DFT results

| crystal | space group | system | functional | remark | mean atomic volume [Å³/atom] | experiment |
|---|---|---|---|---|---|---|
| HfMo2N | Cmmm | - | HSE06 | - | 14 | - |
| monoclinic Cu2SiS3 | - | - | r²SCAN | - | 17 | - |
| ScZrAl | P4/nmm | - | mBEEF | - | 21 | - |
| Sr2Pd2SbAs | C2/m | - | optB88-vdW | - | 26 | - |
| MnCoGa | I4mm | - | PET-OMat-S (machine-learned potential) | - | 13 | - |
| Ba2MgZnAl | Cm | - | PBEsol | - | 31 | - |
| Hg6Se4TeS | Cm | - | Stillinger-Weber (force field) | - | 28 | - |
| Ru2CoAl4 | R-3m | - | HSE06 | - | 14 | - |
| Ba2RuZnO6 | Fm-3m | -2% [111] uniaxial strain | CHGNet 0.3.0 (machine-learned potential) | not the ground state | 14 | - |
| Pb2Ge2STe3 | R3m | - | PBEsol | - | 28 | - |
| BaSrS2O8 | R-3 | - | PBEsol | - | 14 | - |
| SbSBr (antimony sulfobromide) | C2/m | - | PBEsol+D3(BJ) | - | 24 | SbSBr (Pnma): volume 26.75 Å³/atom (diffraction) |
| Au3Ag | Pmm2 | - | vdW-DF-cx | - | 17 | - |
| Rh2CuZn3 | Cmmm | - | r²SCAN | - | 13 | - |
| BaMgPO4F | C2/c | - | SevenNet-0+D3(BJ) (machine-learned potential) | - | 14 | - |
| GeS2 (germanium(IV) sulfide) | Fdd2 | - | PET-OMAD-S (machine-learned potential) | - | 27 | volume 24.82 Å³/atom (diffraction) |
| gamma-MoC | P-6m2 | - | r²SCAN | - | 10 | - |
| SrGeCl | R-3m | - | r2SCAN+rVV10 | - | 28 | - |
| In3Al2Sb3As2 | R3m | at a pressure of 1.5 GPa | PET-OMat-S (machine-learned potential) | - | 30 | - |
| MgHgTe2 | I-42d | at a pressure of 2 GPa | PET-OMAD-S (machine-learned potential) | - | 32 | - |
| SnC (tin carbide) | P6_3mc | - | PET-OMat-S (machine-learned potential) | - | 16 | - |
| LaRhSi2 | R-3m | - | PET-OMAD-S (machine-learned potential) | - | 19 | - |
| Ag2CdGeS2Se2 | Fmm2 | - | B1WC | - | 24 | - |
| CdIn4Sb4S | R3m | - | PET-OMAD-S (machine-learned potential) | - | 33 | - |
| BaAgCu | P-6m2 | - | vdW-DF2 | - | 30 | - |
| Zr2As | I4/mmm | -2% [001] uniaxial strain | PET-OMAD-S (machine-learned potential) | - | 19 | - |
| Zn2Ga2Sn2BiSb5 | C2 | - | HSEsol+SOC | - | 30 | - |
| BeAg2TiSe4 | I-4 | - | HSE06 | - | 23 | - |
| CuAg2C3N3S3 | Cm | biaxial ε∥ = +1.2%, (001) plane | r²SCAN | - | 21 | - |
| Sn2SiC | Cm | - | MACE-MPA-0 (machine-learned potential) | - | 22 | - |
| Cd2Hg2ZnSe5 | Cm | - | r²SCAN | - | 28 | - |
| Sr3BPO3 | P63/mmc | - | SevenNet-0 (machine-learned potential) | - | 20 | volume 19.02 Å³/atom (diffraction) |